Simulation summary

Q: What does DFT-LDA give for tetragonal Pt₂CuAl in P4/mmm (+3.6% [001] uniaxial strain) (remark: without LO-TO splitting)?
A: The highest-frequency Γ mode without LO–TO splitting is 260 cm⁻¹.

Task: estimate the DFT (PBE) result for cubic BaZrO₃ (+1.5% (001) biaxial strain) (remark: without LO-TO splitting).
Answer: highest-frequency Γ mode without LO–TO splitting 477 cm⁻¹
Measurements on unstrained BaZrO3 (cubic perovskite, Pm-3m) find a highest zone-centre phonon of 516 cm⁻¹ (single crystal, infrared reflectivity with Kramers-Kronig analysis).

Task: estimate the DFT (PBEsol) result for B3 HfN (remark: without LO-TO splitting).
Answer: highest-frequency Γ mode without LO–TO splitting 524 cm⁻¹

Task: estimate the Stillinger-Weber (force field) result for a 2D slab of WS₂ (uniaxial strain ε_xx = +0.5%, x ∥ shortest lattice vector) (remark: without LO-TO splitting).
Answer: highest-frequency Γ mode without LO–TO splitting 486 cm⁻¹

Q: What does PET-OMat-S (machine-learned potential) give for orthorhombic InSn₅ in F222 (remark: without LO-TO splitting)?
A: The highest-frequency Γ mode without LO–TO splitting is 119 cm⁻¹.

Q: What does rigid-ion Morse (force field) give for orthorhombic ordered Sn₀.₅Si₀.₅O₂ in Pnc2 (remark: without LO-TO splitting)?
A: The highest-frequency Γ mode without LO–TO splitting is 957 cm⁻¹.

Task: estimate the DFT-LDA result for cubic ordered Cd₀.₇₅Zn₀.₂₅Se in P4̄3m (remark: without LO-TO splitting).
Answer: highest-frequency Γ mode without LO–TO splitting 207 cm⁻¹

Q: What does DFT-LDA give for hexagonal ordered GaTe₀.₅Se₀.₅ in P6̄m2 (at 8 GPa) (remark: without LO-TO splitting)?
A: The highest-frequency Γ mode without LO–TO splitting is 338 cm⁻¹.

Q: What does DFT (PBEsol) give for grattarolaite (Fe₃PO₇) (-2.25% (0001) biaxial strain) (remark: not the ground state; without LO-TO splitting)?
A: The highest-frequency Γ mode without LO–TO splitting is 1028 cm⁻¹.

Task: estimate the PET-OMAD-S (machine-learned potential) result for SnTiN2 in Ima2 (remark: without LO-TO splitting).
Answer: highest-frequency Γ mode without LO–TO splitting 779 cm⁻¹

Task: estimate the PET-OMat-S (machine-learned potential) result for BaSrV2O6 in Fm-3m (remark: without LO-TO splitting).
Answer: highest-frequency Γ mode without LO–TO splitting 712 cm⁻¹

Task: estimate the DFT (r2SCAN) result for cubic Li₂O in Fm3̄m (ε_biax = +3.6% in the (110) plane, all other strains zero) (remark: doubtful; without LO-TO splitting).
Answer: highest-frequency Γ mode without LO–TO splitting 459 cm⁻¹
Experiment gives unstrained Li2O (antifluorite, Fm-3m) a highest zone-centre phonon of 520 cm⁻¹ (powder, Raman spectroscopy).

Q: What does PET-OMat-S (machine-learned potential) give for monoclinic LaAu₃InAl in P2/m (remark: without LO-TO splitting)?
A: The highest-frequency Γ mode without LO–TO splitting is 294 cm⁻¹.

Q: What does MACE-MPA-0 (machine-learned potential) give for rhombohedral ordered Ta₀.₅Nb₀.₅C in R3̄m (+2.25% [0001] uniaxial strain) (remark: without LO-TO splitting)?
A: The highest-frequency Γ mode without LO–TO splitting is 654 cm⁻¹.

Q: What does PET-OMat-S (machine-learned potential) give for rhombohedral AuMnC₂O₆ in R3̄ (remark: without LO-TO splitting)?
A: The highest-frequency Γ mode without LO–TO splitting is 1327 cm⁻¹.

Q: What does DFT (PBEsol) give for natisite-type Li₂TiSiO₅ (+0.75% (001) biaxial strain) (remark: without LO-TO splitting)?
A: The highest-frequency Γ mode without LO–TO splitting is 976 cm⁻¹.

Task: estimate the DFT (PBEsol) result for chalcopyrite CuGaSe₂ in I4̄2d (+1% [001] uniaxial strain) (remark: without LO-TO splitting).
Answer: highest-frequency Γ mode without LO–TO splitting 244 cm⁻¹
Measurements on unstrained CuGaSe2 (I-42d) find a highest zone-centre phonon of 257 cm⁻¹ (polarised infrared reflectivity).

Q: What does DFT (PBE) give for LiCuO in I4/mmm (remark: without LO-TO splitting)?
A: The highest-frequency Γ mode without LO–TO splitting is 592 cm⁻¹.

Q: What does DFT (r2SCAN) give for half-Heusler NbCoSb (remark: without LO-TO splitting)?
A: The highest-frequency Γ mode without LO–TO splitting is 226 cm⁻¹.

Task: estimate the DFT (PBEsol) result for Cu2O in Pn-3m (remark: without LO-TO splitting).
Answer: highest-frequency Γ mode without LO–TO splitting 654 cm⁻¹
Measurements on Cu2O (Pn-3m) find a highest zone-centre phonon of 605 cm⁻¹ (cuprite, single crystal, infrared reflectance with Kramers-Kronig transformation).

Task: estimate the SevenNet-l3i5 (machine-learned potential) result for trigonal ordered Na₀.₅Li₀.₅O in P3m1 (remark: without LO-TO splitting).
Answer: highest-frequency Γ mode without LO–TO splitting 866 cm⁻¹

Q: What does PET-OMAD-S (machine-learned potential) give for Al2SbAs in P-4m2 (remark: without LO-TO splitting)?
A: The highest-frequency Γ mode without LO–TO splitting is 350 cm⁻¹.

Q: What does SevenNet-0 (machine-learned potential) give for trigonal MgCu₂S₂Se in P3m1 (remark: without LO-TO splitting)?
A: The highest-frequency Γ mode without LO–TO splitting is 342 cm⁻¹.

Task: estimate the DFT (PBE) result for Hf2SnSiO8 in I-4m2 (remark: without LO-TO splitting).
Answer: highest-frequency Γ mode without LO–TO splitting 913 cm⁻¹